DFT results

With GGA-PBEsol, we obtain for PtVSi (P63/mmc) (-0.75% biaxial strain in the (0001) plane) a cell parameter a of 4.171 Å, a c lattice constant of 5.332 Å, a mass density of 11.33 g cm⁻³, a nearest-neighbor distance averaged over all atoms of 2.494 Å, a shortest Si–neighbor distance in the first coordination shell of 2.408 Å and a longest Si–X distance (X = first-shell neighbor) of 2.753 Å. With GGA-PBE, we obtain for Hf3FePd2Ga3 (P-6) a cell parameter a of 7.241 Å and a c lattice constant of 3.304 Å. When GaSb (F-43m) at ambient pressure is measured, the density is 5.62 g/cm³ (298 K). With r2SCAN meta-GGA, we obtain for GaSb (R-3m) (under 2 GPa) a cell parameter a of 3.295 Å, a c lattice constant of 14.62 Å, a mass density of 6.941 g cm⁻³, a nearest-neighbor distance averaged over all atoms of 3.091 Å and an average Ga-site bond length (12 nearest neighbors) of 3.193 Å. With PBE+U, we obtain for KNa7Mn2O6 (C2/m) a cell parameter a of 11.39 Å, a lattice parameter b of 4.280 Å, a c lattice constant of 11.16 Å and an angle β between the conventional lattice vectors a and c of 92.80 °. With r2SCAN meta-GGA, we obtain for Li4GeCO6 (C2) a cell parameter a of 9.376 Å, a lattice parameter b of 5.314 Å, a c lattice constant of 5.654 Å, a mass density of 2.955 g cm⁻³, a nearest-neighbor distance averaged over all atoms of 1.638 Å and an angle β between the conventional lattice vectors a and c of 123.8 °. With PBE+U, we obtain for CaGd2Au7Si4 (Pnnm) a cell parameter a of 9.348 Å, a lattice parameter b of 13.39 Å and a c lattice constant of 4.340 Å. Calculations on InAl3As4 (P2/m) with r2SCAN meta-GGA yield a cell parameter a of 6.171 Å, a lattice parameter b of 3.800 Å, a c lattice constant of 6.643 Å, a mass density of 5.282 g cm⁻³, a nearest-neighbor distance averaged over all atoms of 2.626 Å and an angle β between the conventional lattice vectors a and c of 91.22 °. Calculations on ScGa2AlO6 (P4/mmm) (under 3 GPa) with GGA-PBEsol yield a cell parameter a of 3.793 Å, a c lattice constant of 7.735 Å, a mass density of 4.587 g cm⁻³, a nearest-neighbor distance averaged over all atoms of 1.979 Å, a shortest Sc–neighbor distance in the first coordination shell of 1.896 Å and a longest Sc–X distance (X = first-shell neighbor) of 2.073 Å. Calculations on B5NP4 (Cm) (ε_[010] = -3%, uniaxial) with GGA-PBEsol yield a cell parameter a of 10.21 Å, a lattice parameter b of 2.993 Å, a c lattice constant of 7.564 Å, a mass density of 3.159 g cm⁻³, a nearest-neighbor distance averaged over all atoms of 1.796 Å and a shortest P–neighbor distance in the first coordination shell of 1.891 Å. Calculations on VMoN2 (P63/mmc) with GGA-PBE yield a cell parameter a of 2.795 Å, a c lattice constant of 11.05 Å, a mass density of 7.772 g cm⁻³, a nearest-neighbor distance averaged over all atoms of 2.096 Å, a shortest V–neighbor distance in the first coordination shell of 2.066 Å and a longest V–X distance (X = first-shell neighbor) of 2.066 Å. With GGA-PBE, we obtain for Cd3SSeTe (Imm2) (+1% (001) biaxial strain) a cell parameter a of 4.475 Å, a lattice parameter b of 4.476 Å, a c lattice constant of 18.38 Å, a mass density of 5.194 g cm⁻³, a nearest-neighbor distance averaged over all atoms of 2.679 Å and a shortest Te–neighbor distance in the first coordination shell of 2.831 Å. In experiments on unstrained Ge3N4 (P63/m), a = 8.038, c = 3.074 Å (powder). In experiments on unstrained Ge3N4 (rhombohedral, R-3), the density is 5.25 g/cm³ (pycnometry). Calculations on β-Ge3N4 (ε_[0001] = +3%, uniaxial) with GGA-PBEsol yield a cell parameter a of 8.040 Å, a c lattice constant of 3.191 Å, a mass density of 5.092 g cm⁻³, a nearest-neighbor distance averaged over all atoms of 1.850 Å, a shortest Ge–neighbor distance in the first coordination shell of 1.843 Å and a longest Ge–X distance (X = first-shell neighbor) of 1.871 Å. Calculations on In3GaAl2N6 (P3m1) with GGA-PBEsol yield a cell parameter a of 3.325 Å, a c lattice constant of 32.75 Å, a mass density of 5.847 g cm⁻³, a nearest-neighbor distance averaged over all atoms of 1.978 Å, a shortest Ga–neighbor distance in the first coordination shell of 1.924 Å and a longest Ga–X distance (X = first-shell neighbor) of 2.010 Å. Calculations on PdNiSi (P-62m) (+2% (11-20) biaxial strain) with GGA-PBE yield a cell parameter a of 6.214 Å, a c lattice constant of 3.572 Å, a mass density of 8.241 g cm⁻³, a nearest-neighbor distance averaged over all atoms of 2.366 Å, a shortest Si–neighbor distance in the first coordination shell of 2.304 Å and a longest Si–X distance (X = first-shell neighbor) of 2.620 Å. With GGA-PBEsol, we obtain for DyCeFe2Si2 (P4mm) (+0.5% (001) biaxial strain) a cell parameter a of 4.016 Å, a c lattice constant of 6.419 Å, a mass density of 7.548 g cm⁻³, a nearest-neighbor distance averaged over all atoms of 2.493 Å, a shortest Si–neighbor distance in the first coordination shell of 2.309 Å and a longest Si–X distance (X = first-shell neighbor) of 2.325 Å. With PBE+D3(BJ), we obtain for TiPtSe4 (P2/m) a cell parameter a of 5.644 Å, a lattice parameter b of 3.644 Å, a c lattice constant of 6.047 Å, a mass density of 7.465 g cm⁻³, a nearest-neighbor distance averaged over all atoms of 2.539 Å and an angle β between the conventional lattice vectors a and c of 91.64 °. As measured, unstrained GeO2 (argutite (tetragonal), P42/mnm) has a = 4.395, c = 2.852 Å. As measured, unstrained GeO2 (tetragonal, P42/mnm) has a density of 6.24 g/cm³. Calculations on tetragonal GeO2 (ε_[001] = +2%, uniaxial) with GGA-PBEsol yield a cell parameter a of 4.392 Å, a c lattice constant of 2.941 Å, a mass density of 6.123 g cm⁻³, a nearest-neighbor distance averaged over all atoms of 1.901 Å, a shortest Ge–neighbor distance in the first coordination shell of 1.901 Å and a longest Ge–X distance (X = first-shell neighbor) of 1.901 Å. Calculations on Sn3SeTe2 (P-3m1) (under 1 GPa) with GGA-PBE yield a cell parameter a of 4.410 Å, a c lattice constant of 10.78 Å, a mass density of 6.318 g cm⁻³, a nearest-neighbor distance averaged over all atoms of 3.094 Å and an average Sn-site bond length (6 nearest neighbors) of 3.117 Å. With GGA-PBEsol, we obtain for InGaO3 (Cm) (+3% uniaxial strain along [001]) a cell parameter a of 11.95 Å, a lattice parameter b of 3.167 Å, a c lattice constant of 6.600 Å, a mass density of 6.453 g cm⁻³, a nearest-neighbor distance averaged over all atoms of 1.961 Å and a shortest Ga–neighbor distance in the first coordination shell of 1.867 Å. In the lab, unstrained Ge (Fd-3m) shows a density of 5.323 g/cm³ (at STP). With GGA-PBE, we obtain for R8 Ge (R-3) (+2% biaxial strain in the (0001) plane) a cell parameter a of 10.22 Å, a c lattice constant of 5.900 Å, a mass density of 5.422 g cm⁻³, a nearest-neighbor distance averaged over all atoms of 2.529 Å, a shortest Ge–neighbor distance in the first coordination shell of 2.516 Å and a longest Ge–X distance (X = first-shell neighbor) of 2.576 Å. With GGA-PBE, we obtain for Ga4Sb3As (Cm) (+1% (001) biaxial strain) a cell parameter a of 16.16 Å, a lattice parameter b of 4.352 Å, a c lattice constant of 7.423 Å, a mass density of 5.190 g cm⁻³, a nearest-neighbor distance averaged over all atoms of 2.606 Å and a shortest Sb–neighbor distance in the first coordination shell of 2.643 Å. Calculations on Dy2NiRuO6 (P21/c) with PBE+U yield a cell parameter a of 5.286 Å, a lattice parameter b of 5.738 Å, a c lattice constant of 9.248 Å and an angle β between the conventional lattice vectors a and c of 124.8 °. Calculations on Al2AsSb (P-4m2) with GGA-PBE yield a cell parameter a of 4.232 Å, a c lattice constant of 5.980 Å, a mass density of 3.886 g cm⁻³, a nearest-neighbor distance averaged over all atoms of 2.560 Å, a shortest As–neighbor distance in the first coordination shell of 2.527 Å and a longest As–X distance (X = first-shell neighbor) of 2.527 Å. With GGA-PBE, we obtain for Rb3NbSe4 (I-42m) a cell parameter a of 7.378 Å, a c lattice constant of 13.76 Å, a mass density of 2.949 g cm⁻³, a nearest-neighbor distance averaged over all atoms of 2.797 Å, a shortest Rb–neighbor distance in the first coordination shell of 3.385 Å and a longest Rb–X distance (X = first-shell neighbor) of 3.506 Å. Calculations on TiMoN2 (Cc) with r2SCAN meta-GGA yield a cell parameter a of 5.742 Å, a lattice parameter b of 10.03 Å, a c lattice constant of 5.512 Å, a mass density of 7.195 g cm⁻³, a nearest-neighbor distance averaged over all atoms of 2.133 Å and an angle β between the conventional lattice vectors a and c of 90.29 °. With GGA-PBE, we obtain for Ge3Si13 (Cm) (ε_[100] = +2%, uniaxial) a cell parameter a of 26.14 Å, a lattice parameter b of 3.893 Å, a c lattice constant of 6.747 Å, a mass density of 2.832 g cm⁻³, a nearest-neighbor distance averaged over all atoms of 2.388 Å and a shortest Si–neighbor distance in the first coordination shell of 2.366 Å. With r2SCAN meta-GGA, we obtain for Ti3NbSi2Ge2 (Pmmm) a cell parameter a of 3.641 Å, a lattice parameter b of 4.561 Å, a c lattice constant of 7.506 Å, a mass density of 5.835 g cm⁻³, a nearest-neighbor distance averaged over all atoms of 2.607 Å and a shortest Ti–neighbor distance in the first coordination shell of 2.584 Å. Calculations on PtPdNi2Si4 (Pm) (+1% (001) biaxial strain) with GGA-PBE yield a cell parameter a of 5.466 Å, a lattice parameter b of 3.508 Å, a c lattice constant of 5.813 Å, a mass density of 7.916 g cm⁻³, a nearest-neighbor distance averaged over all atoms of 2.366 Å and a shortest Pd–neighbor distance in the first coordination shell of 2.365 Å. Measurements on unstrained Cu2ZnSnS4 (kesterite, I-4) find a = 5.427, c = 10.854 Å. Measurements on unstrained Cu2ZnSnS4 (tetragonal, I-4) find a density of 4.49 g/cm³ (directly measured density). Calculations on kesterite Cu2ZnSnS4 (+1% (001) biaxial strain) with r2SCAN meta-GGA yield a cell parameter a of 5.466 Å, a c lattice constant of 10.69 Å, a mass density of 4.569 g cm⁻³, a nearest-neighbor distance averaged over all atoms of 2.329 Å, a shortest Sn–neighbor distance in the first coordination shell of 2.441 Å and a longest Sn–X distance (X = first-shell neighbor) of 2.441 Å. Calculations on W5Co (Cmmm) (under 7.5 GPa) with GGA-PBEsol yield a cell parameter a of 3.146 Å, a lattice parameter b of 12.89 Å, a c lattice constant of 4.322 Å, a mass density of 18.53 g cm⁻³, a nearest-neighbor distance averaged over all atoms of 2.628 Å and a shortest W–neighbor distance in the first coordination shell of 2.627 Å. With r2SCAN meta-GGA, we obtain for CdHg3Zn2O6 (P3m1) (under 3 GPa) a cell parameter a of 3.370 Å, a c lattice constant of 18.10 Å, a mass density of 8.778 g cm⁻³, a nearest-neighbor distance averaged over all atoms of 2.055 Å, a shortest Hg–neighbor distance in the first coordination shell of 2.152 Å and a longest Hg–X distance (X = first-shell neighbor) of 2.262 Å. Experimentally, unstrained CdTe (wurtzite, P63mc) has a = 4.57, c = 7.47 Å (298 K) and a density of 5.9 g/cm³ (300 K). With GGA-PBEsol, we obtain for wurtzite CdTe (+1% (0001) biaxial strain) a cell parameter a of 4.631 Å, a c lattice constant of 7.462 Å, a mass density of 5.751 g cm⁻³, a nearest-neighbor distance averaged over all atoms of 2.820 Å, a shortest Te–neighbor distance in the first coordination shell of 2.820 Å and a longest Te–X distance (X = first-shell neighbor) of 2.825 Å.